Simulation summary

We ran r2SCAN on Ti6Nb3NiPd2 (Cmmm) ([100], [001] shear strain component = +2.25%) (remark: without LO-TO splitting) and found that its highest optical phonon frequency at Γ is 265 cm-1. We ran LDA on Cu2O3 (Fdd2) (remark: doubtful: the gap is so narrow that the bands may be crossed or inverted) and found that its computed direct band gap is 0.094 eV. When NaHgSbO4 (I-4) is calculated with evGW0@r²SCAN, the computed direct band gap is 3.179 eV. We ran HSE06+D3(BJ) on Y2SeO5 (Aem2) and found that its computed energy gap is 4.72 eV. When TiNiCuAl (P-6m2) (lattice fixed to that of ZrNiCuAl) is calculated with r2SCAN, the intrinsic resistivity at 300 K is 99.5 uOhm cm. When Sr2CoZnO2Se2 (P3m1) (uniaxially strained by -1.5% along [11-20], zero transverse strain) is calculated with PBEsol+DMFT (remark: not the ground state), the highest long-lived on-site d-electron moment in the paramagnetic (PM) phase is 2.834 Bohr magnetons and the largest unscreened (instantaneous) d-shell local moment is 2.868 Bohr magnetons. We ran PBEsol on Rb3K3OSe2 (Fmm2) (remark: without LO-TO splitting) and found that its highest optical phonon frequency at Γ is 344 cm-1. When BaSr5Mg2Ag4 (I4/mmm) is calculated with SevenNet-l3i5 (machine-learned potential), the frequency of the lowest Γ-point optical mode (negative values denote imaginary frequencies) is 34.93 cm-1. We ran PET-OMAD-S (machine-learned potential) on MgLaCu2 (Fm-3m) ((111) in-plane biaxial strain of +3.6%) and found that its atomic volume is 20.6 Å³/atom. We ran HSE06 on CsCl-type TiRu (uniaxially strained by -4.5% along [111], zero transverse strain) (remark: without LO-TO splitting) and found that its highest optical phonon frequency at Γ is 280 cm-1. When Pb3Sn3S2Se4 (P-3m1) is calculated with SG4, the elastic stiffness coefficient c44 is 51.46 GPa, the Hill-averaged Poisson ratio is 0.271, the longitudinal acoustic velocity (polycrystalline average) is 3.715 km s⁻¹, the aggregate shear-wave velocity VS is 2.081 km s⁻¹ and the Debye temperature (elastic) is 232.4 K. We ran LDA on ordered Mg0.5Cd0.5At2 (I41/a) and found that its alloy formation enthalpy from the P42/nmc parent compounds MgAt2 and CdAt2 is -2.060 meV per atom. We ran revPBE0 on ordered In0.5Al0.5N (I-42d) (uniaxially strained by -1.5% along [001], zero transverse strain) and found that its computed energy gap is 3.30 eV. Experimentally, In0.5Al0.5N (alloy, wurtzite, P63mc) has an optical gap of 2.56 eV (film, sputtered on sapphire, degenerate n-type 10^20-10^21 cm-3, Burstein-Moss shifted). When CsMgBeCl5 (P1) is calculated with optPBE-vdW (remark: doubtful: it relaxed to a cell whose proportions differ from the given one's by over 8%), the atomic volume is 28.0 Å³/atom. When W2Rh2CuAl3 (P4mm) (lattice fixed to that of W2Ag2CuAl3) is calculated with LAK, the electronic DOS in a window of about ±0.2 eV centered on the Fermi energy is 0.498 states/eV per atom. When ordered Mg0.2Cd0.8Te (Imm2) is calculated with PET-OMat-S (machine-learned potential), the ΔEf is -0.55 eV/atom. When AlN (Fm-3m) is calculated with RPA@r²SCAN, the relative energy vs. the wurtzite polymorph is 151.0 meV per atom. When RbNaCa2P2 (P4mm) is calculated with optB88-vdW, the ΔEf is -0.86 eV/atom. We ran PBEsol on LiBaSb (P-6m2) and found that its atomic volume is 30.8 Å³/atom. Experimentally, LiBaSb (P63/mmc) has a volume of 31.22 Å³/atom (293 K, diffraction). When V6PtCd (Pm-3) is calculated with HSE06, the electronic DOS in a window of about ±0.2 eV centered on the Fermi energy is 0.819 states/eV per atom. We ran HSE06 on NiCN2 (R-3m) and found that its cell length a is 3.172 angstrom, its lattice parameter c is 13.84 angstrom, its ρ_calc is 4.076 g/cm^3, its avg. NN distance rNN is 1.448 angstrom, its shortest Ni nearest-neighbour distance is 2.130 angstrom and its maximum first-shell Ni–neighbour separation r_max is 2.130 angstrom. When Be2SiCN4 (I212121) is calculated with mBJ, the average electron effective mass is 0.84 mₑ. When Al2Ga2P2NSb (Pmm2) is calculated with PBEsol, the frequency of the lowest Γ-point optical mode (negative values denote imaginary frequencies) is 64.61 cm-1. We ran TASK on Sr4SeTeS2 (Cmmm) and found that its average electron effective mass is 0.39 mₑ.